compound  symmetry  case  theory  remark  result  experiment
Al4GaSc3N8  Cm, #8  under biaxial strain of -2% in the (010) plane  DFT (PBEsol)  doubtful  hole mass (harmonic mean over directions) 2.962 m_e  -
RhBa3C3N3  P63/m, #176  -  DFT (PBEsol)  -  hole mass (harmonic mean over directions) 1.297 m_e  -
In4GeO4  Cmc21, #36  -  r2SCAN meta-GGA  -  hole mass (harmonic mean over directions) 2.454 m_e  -
NiAs-type MgTe  -  under uniaxial strain of +1% in the [1-100] direction, other dimensions fixed  HLE17  -  hole mass (harmonic mean over directions) 0.384 m_e  -
Al2InP2Sb  Cm, #8  -  r²SCAN+SOC  -  hole mass (harmonic mean over directions) 0.240 m_e  -
Ag2InYBa2S2Se4  C2/m, #12  +1.5% uniaxial deformation along [100]  r2SCAN meta-GGA  -  hole mass (harmonic mean over directions) 0.521 m_e; energy relative to the unstrained cell 1.011 meV/atom; uniaxial stress, positive in tension 0.837 GPa  -
C7H3F2P  P21/m, #11  -  rVV10  doubtful  hole mass (harmonic mean over directions) 3.919 m_e  -
MoWO6  R3m, #160  -1.5% biaxial (0001) strain at constant perpendicular cell length  mTASK  doubtful  hole mass (harmonic mean over directions) 1.577 m_e  -
Zr4SnS10  C2/m  -  DFT-LDA  -  hole mass (harmonic mean over directions) 0.847 m_e  -
C20H10N2  P-1, #2  -  DFT-LDA  -  hole mass (harmonic mean over directions) 3.036 m_e  -
O2ClF  Cc, #9  -  TASK  -  hole mass (harmonic mean over directions) 4.320 m_e  -
AgLuKFrCl6  F-43m, #216  -  DFT (PBEsol)  -  hole mass (harmonic mean over directions) 0.791 m_e; median energy of the optical transitions 8.533 eV  -
SrO  P63/mmc  -  r2SCAN meta-GGA  -  hole mass (harmonic mean over directions) 0.845 m_e; median energy of the optical transitions 9.001 eV  -
CoLa2PbSrTe2O12  R3, #146  using the BaSrLa2CoTe2O12 cell parameters  HSE06 hybrid DFT  -  hole mass (harmonic mean over directions) 4.588 m_e; largest spin moment on one atom 2.716 μB  -
UBa2Na2O2S4  P-1, #2  under uniaxial strain of +3.6% in the [001] direction, other dimensions fixed  r2SCAN meta-GGA  -  hole mass (harmonic mean over directions) 1.675 m_e  -
vacancy-ordered double perovskite PtCs2Cl6  -  -0.8% uniaxial deformation along [110]  DFT (PBEsol)  doubtful  hole mass (harmonic mean over directions) 3.247 m_e  -
AlGa7Te2Se6  P3m1, #156  -1% uniaxial deformation along [1-100]  rev-vdW-DF2  -  hole mass (harmonic mean over directions) 0.200 m_e; energy relative to the unstrained cell 0.760 meV/atom; uniaxial stress, positive in tension -0.782 GPa  -
TaTiYO6  P42nm, #102  -  SOGGA  -  hole mass (harmonic mean over directions) 2.557 m_e  -
C12H12N2Te2  P-1  at 6 GPa  r²SCAN+D3(BJ)-ATM  doubtful: the cell isn't fully relaxed  hole mass (harmonic mean over directions) 0.801 m_e  -
Sn2TiS4Se2  P-3m1, #164  -  r²SCAN+D3(BJ)  -  hole mass (harmonic mean over directions) 0.467 m_e  -
PbNiLuLi  F-43m, #216  -  rev-vdW-DF2  doubtful: the gap is so narrow that the bands may be inverted  hole mass (harmonic mean over directions) 0.226 m_e  -
Bi2SbAsS6Se2  P1  -  TASK  -  hole mass (harmonic mean over directions) 1.616 m_e  -
ErKS2  P63/mmc, #194  -  HSE03  -  hole mass (harmonic mean over directions) 0.631 m_e; largest spin moment on one atom 2.998 μB  -
C2ClNO  P-1, #2  pressurized to 1 GPa  rev-vdW-DF2  doubtful  hole mass (harmonic mean over directions) 3.835 m_e  -
wurtzite CdTe  P63mc  -  rSCAN  -  hole mass (harmonic mean over directions) 0.242 m_e  CdTe (F-43m): hole mass = 0.72 mₑ (of the heavy hole)
BiGaRh2Nb2  I-42d, #122  -  r2SCAN meta-GGA  -  hole mass (harmonic mean over directions) 0.545 m_e; shear modulus (Hill average) 63.34 GPa; Young's modulus (Hill average) 168.1 GPa; elastic constant C11 236.9 GPa; elastic constant C12 126.7 GPa  -
C3H5N9  P-1, #2  +2% biaxial (001) strain at constant perpendicular cell length  r²SCAN+D3(BJ)  doubtful  hole mass (harmonic mean over directions) 5.645 m_e  -
TiPbO3  Amm2, #38  -  WC  -  hole mass (harmonic mean over directions) 0.454 m_e  -
AuK5Cl4  C2/m, #12  -  DFT (PBEsol)  -  hole mass (harmonic mean over directions) 2.011 m_e  -
21R-SiC  R3m  +2.25% shear strain between [1-100] and [11-20]  GFN1-xTB (tight binding)  -  hole mass (harmonic mean over directions) 1.063 m_e  unstrained SiC (α, P63mc): hole mass = 1 m_e (weighted average)
Rb3SeO4F  I4/mcm, #140  -  r2SCAN meta-GGA  doubtful  hole mass (harmonic mean over directions) 3.694 m_e  -
Be4CsAs3  P4/mmm, #123  -  r2SCAN meta-GGA  -  hole mass (harmonic mean over directions) 0.282 m_e  -